Calculated properties

We ran DFT (PBE) on a (100)-oriented Sr2ZrSnO6 surface (P4/mbm) (slab thickness = 11.6 Å) and found that its calculated bandgap energy is 2.23 eV.
We ran DFT (PBE) on a (110)-oriented Ba2YNbO6 surface (Fm-3m) (slab thickness = 9.0 Å) and found that its calculated bandgap energy is 2.31 eV. In the lab, bulk Ba2YNbO6 (Fm-3m) shows a band gap of 3.8 eV (powder, diffuse reflectance).
We ran DFT (PBEsol) on the (11-20) surface of Zn4SSeTe2 (P3m1) (8.2 Å film) and found that its calculated bandgap energy is 1.98 eV.
We ran HSE03 on 1T-SnSe2 (P-3m1) and found that its calculated bandgap energy is 0.79 eV. Experiment gives it a band gap of 1.0 eV (1T layered hexagonal (trigonal), optical absorption).
We ran HSE06@PBE on LaI3 (R-3) and found that its calculated bandgap energy is 4.61 eV. When LaI3 (Cmcm) is measured, the band gap is 3.3 eV.
We ran PBE+D3(BJ) on the (11-20) surface of GaAl4P5 (R3m) (3.9 Å film) and found that its calculated bandgap energy is 2.23 eV.
We ran HSE06@PBE on a (11-20)-oriented Al2CS surface (R3m) (slab thickness = 6.9 Å) and found that its calculated bandgap energy is 1.99 eV.
When ordered Sc0.5Al0.5N (Cm) is calculated with hybrid DFT (HSE06), the calculated bandgap energy is 4.12 eV.
We ran hybrid DFT (HSE06) on ordered In0.5Ga0.5N (P-4m2) and found that its calculated bandgap energy is 1.27 eV. In experiments on In0.5Ga0.5N (alloy, wurtzite, P63mc), the band gap is 1.75 eV (film, 295 K, optical absorption).
We ran DFT (PBEsol) on rutile (TiO2) and found that its calculated bandgap energy is 1.87 eV. In the lab, it shows a band gap of 3.1 eV (rutile, bulk).
When SrCd2P2 (P-3m1) is calculated with GLLB-SC, the calculated bandgap energy is 1.59 eV. In experiments on SrCd2P2 (P-3m1), the band gap is 1.29 eV (a direct gap, at 298 K, by photoluminescence, on a powder).
We ran PW91 on a (010)-oriented Li2SbNbO6 surface (Amm2) (slab thickness = 10.0 Å) and found that its calculated bandgap energy is 1.25 eV.
When Al3PAs2 (P3m1) is calculated with DFT (PBE), the calculated bandgap energy is 1.42 eV.
We ran DFT (r2SCAN) on LiSc (P4/nmm) and found that its calculated bandgap energy is 0.00 eV.
We ran hybrid DFT (HSE06) on ScCrFeCoO6 (R3) and found that its calculated bandgap energy is 3.09 eV.
When a (111)-oriented antifluorite Li2Te surface (Fm-3m) (slab thickness = 11.2 Å) is calculated with PBE+D3(BJ)+SOC, the calculated bandgap energy is 2.53 eV.
We ran HSE06@PBE on InGaSeTe (P3m1) (remark: doubtful: the gap is so narrow that the bands may be crossed or inverted) and found that its calculated bandgap energy is 0.13 eV.
We ran PBEsol+D3(BJ) on a (110)-oriented cubic BAs surface (slab thickness = 20.4 Å) and found that its calculated bandgap energy is 0.25 eV. When BAs (cubic, F-43m) is measured, the band gap is 2.1 eV (single crystal, (110) face, approximate, interior of cleaved surface, p-type, possible tip-induced band bending, scanning tunnelling spectroscopy).
We ran DFT (PBEsol) on a (11-20)-oriented film of MoP (~10 Å thick, outermost P replaced by C) and found that its calculated bandgap energy is 0.00 eV.
We ran HSE06@PBE on a (0001)-oriented film of Ge3N4 (≈8-Å-thick layer) and found that its calculated bandgap energy is 1.86 eV.
We ran r2SCAN+D3(BJ) on P-AuBr and found that its calculated bandgap energy is 1.87 eV.
When a sheet of PdZrWS6 (Cm) (1 layer) is calculated with WC, the calculated bandgap energy is 0.00 eV.
We ran DFT-LDA on a 2D slab of Sn2GeSSe5 (Cm) (2-layer stack) and found that its calculated bandgap energy is 0.32 eV.
We ran PBE+D3(BJ) on a 2D slab of Bi2SSeTe (R3m) (2-layer stack) and found that its calculated bandgap energy is 0.49 eV.
When a 2D slab of Mo3SeS5 is calculated with HSE06@PBE, the calculated bandgap energy is 2.14 eV.
We ran DFT (PBEsol) on a (100)-oriented film of MgFeF4 (film thickness ca. 10 Å, Miller indices {110} in the underlying tetragonal lattice, H substitution at the outermost F positions) and found that its calculated bandgap energy is 0.00 eV.
When the (11-20) surface of Cd2SeTe (P3m1) (9.1 Å film) is calculated with HSEsol, the calculated bandgap energy is 2.20 eV.
When YAl2N3 (Cmc21) is calculated with hybrid DFT (HSE06), the calculated bandgap energy is 3.48 eV.
We ran PBE0@PBE on a (10-10)-oriented 2H-SiC surface (H-capped slab of thickness 5.3 Å) and found that its calculated bandgap energy is 5.11 eV. In the lab, bulk SiC (2H, P63mc) shows a band gap of 3.2 eV.
When a 2D slab of PbO-type FeTe (2-layer stack) is calculated with DFT (PBE), the calculated bandgap energy is 0.00 eV.
When the (10-10) surface of AlIn5N6 (P31m) (15.8 Å film) is calculated with HSE06@PBE, the calculated bandgap energy is 1.22 eV.
When a (100)-oriented Sr2TiSnO6 surface (I4/m) (slab thickness = 11.3 Å) is calculated with PBE0, the calculated bandgap energy is 4.90 eV.